First-principles data

antifluorite Li2Te [Fm-3m]; HSE06@PBE; theoretical smallest direct gap 4.035 eV
wurtzite AlN [P63mc], -1.5% biaxial strain in the (0001) plane; DFT (LDA); theoretical smallest direct gap 4.725 eV; vs lab value: unstrained AlN (2H, P63mc): band gap = 6.2 eV (direct)
zinc-blende ZnO, -4.5% [111] uniaxial strain, lateral dimensions fixed; SCAN; theoretical smallest direct gap 1.091 eV; vs lab value: unstrained ZnO (zinc blende, F-43m): band gap = 3.27 eV
Be2C [Fm-3m], -1.6% biaxial strain in the (001) plane; HSE06@PBE; theoretical smallest direct gap 5.033 eV
ZnSiN2 (zinc silicon nitride) [R-3m, no. 166], (0001) in-plane biaxial strain of -1.6%; DFT-PBE; theoretical smallest direct gap 2.918 eV
zinc-blende CdS [F-43m], +2.4% biaxial strain in the (001) plane; DFT-HSE06; theoretical smallest direct gap 1.712 eV; vs lab value: unstrained CdS (sphalerite, F-43m): band gap = 2.4 eV
rock-salt barium monosulfide, 6 GPa; GW (G0W0 from PBE); theoretical smallest direct gap 3.158 eV; vs lab value: BaS (NaCl structure, Fm-3m) at ambient pressure: smallest direct gap = 3.94 eV (2 K, at X)
MgZnO2 [P4/mmm], +2.4% biaxial strain in the (110) plane; GW (G0W0 from PBE); theoretical smallest direct gap 4.222 eV; vs lab value: MgZnO2 (alloy, P63mc): band gap = 4.5 eV (film)
TlNaO2 [R-3m, no. 166], (0001) in-plane biaxial strain of -1%; DFT-PBEsol; theoretical smallest direct gap 0.761 eV
ZrSiC2 [P3m1]; DFT (LDA); theoretical smallest direct gap 0.896 eV
CdZnSe2 [P-4m2]; DFT-PBEsol; theoretical smallest direct gap 0.703 eV; vs lab value: CdZnSe2 (alloy, F-43m): band gap = 2.1 eV (experimental value quoted from Adachi's 2009 compilation)
brucite-type ZnH2O2; PBEsol+D3(BJ); theoretical smallest direct gap 2.743 eV
zinc-blende InP [F-43m]; LDA+SOC; theoretical smallest direct gap 0.564 eV; vs lab value: band gap = 1.34 eV (298 K)
NaSbF6 (sodium antimony hexafluoride) [Fm-3m, no. 225], uniaxial strain ε = +1.5% along [111]; DFT-PBEsol; theoretical smallest direct gap 5.238 eV
InNaSe2 [R-3m, no. 166]; HSE06@PBE; theoretical smallest direct gap 2.062 eV
AlInCdO4 [R3m, no. 160]; DFT-PBEsol; theoretical smallest direct gap 1.103 eV
zinc-blende ZnTe, uniaxial strain ε = +3% along [111]; GLLB-SC; theoretical smallest direct gap 1.855 eV; vs lab value: unstrained ZnTe (F-43m): band gap = 2.28 eV (298 K)
vacancy-ordered double perovskite Rb2TeBr6 [Fm-3m]; HSE06@PBE; theoretical smallest direct gap 2.825 eV
CdZnS2 [P-4m2], -2.4% biaxial strain in the (001) plane; RPBE; theoretical smallest direct gap 1.411 eV
zinc-blende gallium monoarsenide, 1 GPa; PBE0; theoretical smallest direct gap 2.049 eV; vs lab value: GaAs (cubic, F-43m) at ambient pressure: band gap = 1.42 eV (direct)
B3 aluminium arsenide, -3.6% [110] uniaxial strain, lateral dimensions fixed; DFT-HSE06; theoretical smallest direct gap 2.884 eV; vs lab value: unstrained AlAs (zinc blende, F-43m): smallest direct gap = 3.03 eV (300 K)
ZnGeN2 [R-3m], -2.4% biaxial strain in the (0001) plane; RPBE; theoretical smallest direct gap 1.030 eV; vs lab value: unstrained ZnGeN2 (Pna21): band gap = 3.3 eV (approximate value)
ordered AlP0.5As0.5 [P-4m2, no. 115]; HSE06@PBE; theoretical smallest direct gap 2.132 eV
w-BN [P63mc], -2% biaxial strain in the (10-10) plane; HSE06@PBE; theoretical smallest direct gap 9.741 eV; vs lab value: BN (hexagonal (layered), P63/mmc): smallest direct gap = 6.42 eV (film, 300 K, photocurrent excitation spectroscopy)
B2NP [P3m1], +2.4% uniaxial strain along [1-100]; HSE06@PBE; theoretical smallest direct gap 1.526 eV
zinc-blende beryllium monosulfide; HSE06@PBE; theoretical smallest direct gap 6.829 eV
ZnAgPS4 [I-4, no. 82]; HSE06@PBE; theoretical smallest direct gap 3.622 eV; vs lab value: ZnAgPS4 (Pna21): optical gap = 2.76 eV (at an unstated temperature)
Zn2SSe [P-4m2], -3% biaxial strain in the (001) plane; r²SCANh; theoretical smallest direct gap 2.895 eV
rock-salt magnesium monoxide, strained +4.5% in shear between [110] and [001]; PBE0@PBE; theoretical smallest direct gap 6.965 eV; vs lab value: unstrained MgO (rock-salt, Fm-3m): band gap = 7.8 eV (approximate)
rock-salt magnesium selenide, 6 GPa; DFT-HSE06; theoretical smallest direct gap 4.231 eV; vs lab value: MgSe (zinc blende, F-43m) at ambient pressure: band gap = 4.05 eV (300 K)
zinc-blende gallium(III) antimonide [F-43m, no. 216]; DFT-PBE (remark: doubtful: the gap is so narrow that the bands may be crossed or inverted); theoretical smallest direct gap 0.077 eV; vs lab value: band gap = 0.73 eV (zincblende, 300 K)
LiNbO2 [P63/mmc], at 8 GPa; HSE06@PBE; theoretical smallest direct gap 2.490 eV